First-principles data

| formula | space group | system | theory | calculated band gap E_g [eV] | observed |
|---|---|---|---|---|---|
| lorándite TlAsS2 | - | - | vdW-DF3-opt2 | 1.42 | band gap = 2.25 eV (lorandite, single crystal, polarized optical spectroscopy) |
| bismuth tantalum oxide BiTaO4 | Pnna | - | HSE06, corrected for spin-orbit coupling | 4.26 | BiTaO4 (phase not stated): band gap = 2.7 eV |
| thallium mercury chloride TlHgCl3 | Pnma | on the r2SCAN+rVV10 structure | LC-ωPBE | 8.40 | band gap = 2.74 eV (single crystal, 292 K, optical absorption edge) |
| cadmium scandium sulfide CdSc2S4 | Fd-3m | - | hybrid DFT (HSE06) | 1.97 | optical gap = 2.3 eV (spinel, optical absorption) |
| epsilon-TeI4 | - | - | HSE06+D3 | 2.21 | - |
| bowieite (Rh2S3) | - | - | B3LYP | 1.52 | band gap = 0.8 eV (orthorhombic, thermal gap) |
| aluminum bromide AlBr3 | P21/c | - | LAK | 4.79 | - |
| rubidium gold iodide RbAuI3 | C2/m | on the r2SCAN+rVV10 structure | GLLB-SC | 0.93 | band gap = 1.11 eV (distorted double perovskite, monoclinic, powder absorption spectroscopy) |
| potassium mercury tin sulfide K2Hg3Sn2S8 | Aea2 | - | LAK | 1.78 | band gap = 2.4 eV (α, orthorhombic) |
| rock-salt SnTe | Fm-3m | - | DFT (PBE) | 0.00 | band gap = 0.3 eV (NaCl type) |
| wurtzite AlN | - | - | optB86b-vdW | 4.20 | band gap = 6.0 eV (hexagonal) |
| LiF | Fm-3m | - | hybrid DFT (HSE06) | 11.49 | band gap = 14.2 eV |
| alpha-FeP4 | - | - | hybrid DFT (HSE06) | 2.00 | band gap = 0.32 eV (monoclinic, 300 K, thermal gap, twice the resistivity activation energy, resistivity vs temperature) |
| CoTiO3 | R-3 | - | HSEsol | 3.53 | band gap = 2.25 eV |
| CsCl-type CsI | Pm-3m | on the r2SCAN+rVV10 structure | G0W0@r2SCAN | 6.36 | band gap = 6.1 eV (CsCl type) |
| Bi2Hg3S2Cl8 | C2/m | on the r2SCAN+rVV10 structure | CAM-B3LYP | 6.78 | band gap = 3.26 eV (optical measurement) |